C6Si5Sn in #156; DFT-PBE; hole effective mass mh* harmonically averaged over directions 0.581 m_e
AlBa2O6Ta in #123; DFT-PBEsol; formation energy -3.11 eV per atom
ordered WSe0.5Te1.5 in #156, 7% unlike-species pairs, P3m1 ordering; rVV10; mean atomic volume 25.2 Å³/atom
Hg5Zn3S7Se in P3m1, -1.5% biaxial strain in the (11-20) plane, other dimensions held; DFT-PBEsol; calculated band-gap energy 0.00 eV
Hf4N5Nb in #139, +4.5% biaxial strain parallel to (001); PET-OMat-S (machine-learned potential); mean atomic volume 12.4 Å³/atom
WMoSe4, sheet; GFN1-xTB (tight binding); hole effective mass mh* harmonically averaged over directions 0.956 m_e
Ga6AsN5 in P31m, +2.4% biaxial strain in the (0001) plane; DFT-PBEsol; lattice strain perpendicular to the (0001) planes -1.168 %
ClINi, ultrathin sheet, in-plane strain: -1%, biaxial; LDA+U; largest atomic spin magnetic moment 1.477 μB
ordered Hf0.75Ti0.25S2 in #121; DFT-PBEsol; mass density 5.962 g/cm^3; ⟨dNN⟩ 2.419 Å; lattice constant a 6.083 Å; unit-cell parameter c 12.64 Å; average distance from the Ti site to its 8 nearest neighbors 2.787 Å
scrutinyite-type O2Sn; DFT-PBE; mass density 6.764 g/cm^3; ⟨dNN⟩ 2.064 Å; lattice constant a 4.789 Å; b-axis length 5.825 Å; unit-cell parameter c 5.305 Å; average distance from the Sn site to its 7 nearest neighbors 2.265 Å; vs experimental value: a = 4.714, b = 5.727, c = 5.214 Å (powder, X-ray diffraction, on the paper's own axes); O2Sn (phase not stated): density = 6950 kg/m³ (tetragonal)
HgBiO2 in P4mm; revPBE; density of states N(E) averaged over approximately EF ± 0.2 eV 0.960 states/eV per atom; average Fermi velocity 1.505 10⁵ m/s
GeSiW in #8; DFT-PBEsol; density of states N(E) averaged over approximately EF ± 0.2 eV 0.158 states/eV per atom